First-principles data

When Sc2HfN in Immm, No. 71 (+2.4% biaxial (001) strain at constant perpendicular cell length) is calculated with LDA, the density of states N(E) averaged over approximately EF ± 0.2 eV is 0.896 states/eV per atom and the average electron speed at the Fermi level is 2.597 10⁵ m/s.
We ran LDA on TiTaAlC in P-6m2 and found that its density of states N(E) averaged over approximately EF ± 0.2 eV is 0.362 states/eV per atom.
We ran PBEsol on IrNiIn4 in P4/mmm and found that its density of states N(E) averaged over approximately EF ± 0.2 eV is 0.467 states/eV per atom, its shear modulus (VRH average) is 36.82 GPa, its polycrystalline Young's modulus (Hill) is 98.91 GPa, its single-crystal elastic constant C11 is 151.3 GPa, its single-crystal elastic constant C12 is 77.24 GPa and its single-crystal elastic constant C13 is 81.71 GPa.
When Na2MgSbH in P4/mmm is calculated with SCAN, the density of states N(E) averaged over approximately EF ± 0.2 eV is 0.124 states/eV per atom.
When MgZr3 in P6_3/mmc, No. 194 is calculated with r2SCAN (remark: doubtful: the average over energy may be far from the value at the Fermi level itself, and can even change the other way), the density of states N(E) averaged over approximately EF ± 0.2 eV is 1.248 states/eV per atom.
When Ca3Ag2 in Immm, No. 71 is calculated with PBEsol, the density of states N(E) averaged over approximately EF ± 0.2 eV is 0.741 states/eV per atom, the shear modulus (VRH average) is 13.54 GPa, the polycrystalline Young's modulus (Hill) is 35.87 GPa, the isotropically averaged Drude plasma energy is 4.514 eV, the direction-averaged ρλ is 13.97 10⁻¹⁶ Ω m² and the Poisson's ratio (Hill) is 0.324.
We ran HSE12s on Ca2Cu2In in Immm, No. 71 (constrained to the Ba2Cu2In lattice) and found that its density of states N(E) averaged over approximately EF ± 0.2 eV is 0.378 states/eV per atom.
When MgScPt in Cmcm is calculated with HSE06, the density of states N(E) averaged over approximately EF ± 0.2 eV is 0.490 states/eV per atom.
We ran HISS on Ti3BC3 in P4/mmm, No. 123 (constrained to the Sc3BC3 lattice) and found that its density of states N(E) averaged over approximately EF ± 0.2 eV is 0.210 states/eV per atom.
When Hf2PdCu2 in I4/mmm, No. 139 is calculated with PBEsol, the density of states N(E) averaged over approximately EF ± 0.2 eV is 0.891 states/eV per atom, the shear modulus (VRH average) is 25.90 GPa, the polycrystalline Young's modulus (Hill) is 73.56 GPa, the single-crystal elastic constant C11 is 157.4 GPa, the single-crystal elastic constant C12 is 145.7 GPa and the single-crystal elastic constant C13 is 154.6 GPa.
We ran r2SCAN on CaIrNiSi2 in I-4m2, No. 119 and found that its density of states N(E) averaged over approximately EF ± 0.2 eV is 0.530 states/eV per atom.
When Ti3C2 in P-3m1, No. 164 is calculated with vdW-DF3-opt2, the density of states N(E) averaged over approximately EF ± 0.2 eV is 0.648 states/eV per atom.
When Mg4Pt3AuGa2 in C2 (+2% biaxial strain in the (001) plane) is calculated with r2SCAN+SOC, the density of states N(E) averaged over approximately EF ± 0.2 eV is 0.286 states/eV per atom, the strain energy Es is 7.679 meV atom⁻¹ and the average in-plane normal stress (+ tensile, − compressive) is 3.364 GPa.
We ran mBEEF on SrPt3In2 in P6/mmm, No. 191 and found that its density of states N(E) averaged over approximately EF ± 0.2 eV is 0.284 states/eV per atom.
When In2Au3Sb5 in R3m, No. 160 is calculated with AM05, the density of states N(E) averaged over approximately EF ± 0.2 eV is 0.595 states/eV per atom.
When Ru2Rh2Co in Immm, No. 71 is calculated with optB88-vdW, the density of states N(E) averaged over approximately EF ± 0.2 eV is 1.169 states/eV per atom, the spin polarization ratio near the Fermi energy is 1.68 % and the maximum atom-resolved spin moment is 0.817 μB.
We ran r2SCAN+D3(BJ)-ATM on Cu2Ga2Ge in P-3m1, No. 164 (constrained to the Rh2Ga2Ge lattice) and found that its density of states N(E) averaged over approximately EF ± 0.2 eV is 0.322 states/eV per atom.
When RhCu3 in Pmmm, No. 47 is calculated with WC, the density of states N(E) averaged over approximately EF ± 0.2 eV is 0.904 states/eV per atom and the average electron speed at the Fermi level is 3.249 10⁵ m/s.
We ran HSE06 on Ti3RhPt2 in P4/mmm, No. 123 and found that its density of states N(E) averaged over approximately EF ± 0.2 eV is 0.777 states/eV per atom.
When AlB2-type TaB2 (biaxial ε∥ = +2.4%, (10-10) plane) is calculated with r2SCAN, the density of states N(E) averaged over approximately EF ± 0.2 eV is 0.350 states/eV per atom, the average electron speed at the Fermi level is 8.553 10⁵ m/s, the strain energy Es is 20.78 meV atom⁻¹ and the average in-plane normal stress (+ tensile, − compressive) is 14.55 GPa.
When Nb2VMo in Fm-3m, No. 225 is calculated with AM05+SOC, the density of states N(E) averaged over approximately EF ± 0.2 eV is 1.276 states/eV per atom.
When WRuCu2 in Amm2, No. 38 is calculated with r2SCAN+SOC, the density of states N(E) averaged over approximately EF ± 0.2 eV is 0.642 states/eV per atom.
We ran r2SCAN on MgHfAg4 in Cmmm, No. 65 (external pressure of 6 GPa) and found that its density of states N(E) averaged over approximately EF ± 0.2 eV is 0.364 states/eV per atom.
We ran r2SCAN on BaAu2GaGe in I-4m2, No. 119 and found that its density of states N(E) averaged over approximately EF ± 0.2 eV is 0.438 states/eV per atom, its isotropically averaged Drude plasma energy is 5.083 eV, its in-plane Drude plasma frequency is 5.797 eV, its c-axis Drude plasma frequency is 3.211 eV, its direction-averaged ρλ is 14.64 10⁻¹⁶ Ω m² and its ab-plane ρ × λ is 11.40 10⁻¹⁶ Ω m².
When BaAu4ZnIn in I-4m2, No. 119 is calculated with GAM, the density of states N(E) averaged over approximately EF ± 0.2 eV is 0.383 states/eV per atom.
We ran HSE06 on Mg2AuRh in Fm-3m and found that its density of states N(E) averaged over approximately EF ± 0.2 eV is 0.413 states/eV per atom and its average electron speed at the Fermi level is 7.025 10⁵ m/s.
We ran r2SCAN on VRuIrGa in F-43m, No. 216 and found that its density of states N(E) averaged over approximately EF ± 0.2 eV is 0.688 states/eV per atom, its average electron speed at the Fermi level is 1.760 10⁵ m/s, its spin polarization ratio near the Fermi energy is 96.79 % and its maximum atom-resolved spin moment is 1.080 μB.
When Ru2Al7 in P-31m, No. 162 is calculated with HSE06 (remark: doubtful), the density of states N(E) averaged over approximately EF ± 0.2 eV is 0.406 states/eV per atom.
When NbWGe2Si2 in C2/m, No. 12 is calculated with PBEsol, the density of states N(E) averaged over approximately EF ± 0.2 eV is 0.279 states/eV per atom, the shear modulus (VRH average) is 152.1 GPa, the polycrystalline Young's modulus (Hill) is 359.7 GPa, the isotropically averaged Drude plasma energy is 4.147 eV, the direction-averaged ρλ is 17.22 10⁻¹⁶ Ω m² and the Poisson's ratio (Hill) is 0.183.
When Ti3Ru in Immm, No. 71 (biaxial ε∥ = -1%, (001) plane) is calculated with r2SCAN+SOC, the density of states N(E) averaged over approximately EF ± 0.2 eV is 1.006 states/eV per atom and the average electron speed at the Fermi level is 2.743 10⁵ m/s.
When full-Heusler Co2FeAl (-3% biaxial (001) strain at constant perpendicular cell length) is calculated with PBEsol+SOC, the density of states N(E) averaged over approximately EF ± 0.2 eV is 0.356 states/eV per atom, the maximum atom-resolved spin moment is 2.634 μB and the maximum magnitude of the site-projected orbital moment is 0.048 μB. In the lab, CoFe0.5Al0.5 (Pm-3m) shows an ordered moment of 2.68 μB (film, 10 nm, for Fe, 300 K, XMCD sum rules).
When CaNi4GeP2 in P4/mmm, No. 123 is calculated with HSE06, the density of states N(E) averaged over approximately EF ± 0.2 eV is 0.379 states/eV per atom.